Calculated properties

crystal  symmetry  system  functional  remark  cell volume per atom [Å³/atom]  experiment
Ca6HfS8  Fm-3m  -  DFT-HSE06  -  24.1  -
TlPtF3  Pm-3m  -  DFT-PBEsol  -  16.1  -
C6H12O2  #2  -  rVV10  -  8.2  volume 8.85 Å³/atom (150 K, diffraction)
AuAg  R-3m  -  DFT-r2SCAN  -  17.4  -
NaCuMnSe2  #8  ε_biax = +1.6% in the (001) plane  DFT-PBEsol  -  20.3  -
MgCdSe2  P-4m2  -  DFT-PBEsol  -  27.0  -
LaMnGe  #59  AFM ↑↑↓↓  DFT-r2SCAN  doubtful  22.9  -
NbWMn2  Fm-3m  -  DFT-r2SCAN  -  13.7  -
ZrSiS4  #141  at a pressure of 2 GPa  MS-B86bl  -  21.1  -
Ga3AlPAs3  #25  uniaxial strain ∥ [100]: +3%  PET-OMat-S (machine-learned potential)  -  23.3  -
Cu9In2Ge  P4/mmm  +1% biaxial strain in the (110) plane  DFT-PBEsol  -  13.3  -
Mo2CrRuN4  #164  P-3m1 atomic arrangement with 9% mixed pairs  DFT-PBEsol  -  9.4  -
Au5Sn  #155  -  DFT-r2SCAN  -  18.4  volume 17.88 Å³/atom (diffraction)
C10H8N2S2  #14  at a pressure of 4 GPa  SevenNet-0+D3(BJ) (machine-learned potential)  -  8.4  C10H8N2S2 (P21/c) at ambient pressure: volume 10.94 Å³/atom (153 K, diffraction)
Cs2H2SSe  #1  -  DFT-PBEsol  -  31.0  -
Cu2MgGeTe4  #82  -  DFT-PBEsol  -  27.9  -
Sc2S2Te  #71  ε_biax = +3% in the (001) plane  PET-MAD-S 1.6 (machine-learned potential)  -  26.4  -
Mg4La4CdAg3In4  #215  -  GAM  -  26.5  -
In2AlGa5P6As2  #6  -  DFT-PBEsol  -  22.1  -
W2Mo5Co  #47  -  PET-OMat-S (machine-learned potential)  -  15.3  -
cubic perovskite CsCdF3  Pm-3m  -  PBEsol+D3(BJ)  -  17.3  -
CrGaB2O6  R-3  spins parallel  DFT-r2SCAN  -  8.6  -
baddeleyite (ZrO2)  -  uniaxial strain ∥ [001]: -1.5%  rigid-ion Morse (force field)  -  11.7  unstrained ZrO2 (P21/c): volume 11.74 Å³/atom (diffraction)
Ga3BP4  #115  chemically ordered, Pmm2  DFT-PBEsol  -  17.7  -
MnNi3S4  P-43m  -  PET-OMat-S (machine-learned potential)  -  17.2  -
RuFeP4  #10  ε_biax = +2% in the (001) plane  DFT-HSE06  -  13.8  -
Hg4PbSe4Te  #44  -  DFT-PBEsol  -  31.9  -
trigonal Se  -  -  vdW-DF2  -  31.2  volume 26.10 Å³/atom (diffraction)
NaAgZnSnS4  #82  ε_biax = +2% in the (100) plane  DFT-PBEsol  -  23.4  -
YLuN2  #164  at a pressure of 8 GPa  DFT-PBEsol  -  13.1  -
Ge6Si3C  #160  -  DFT-r2SCAN  -  19.8  -
La2Cu2AlGa5  #38  uniaxial strain ∥ [001]: -1.2%  DFT-r2SCAN  -  19.1  -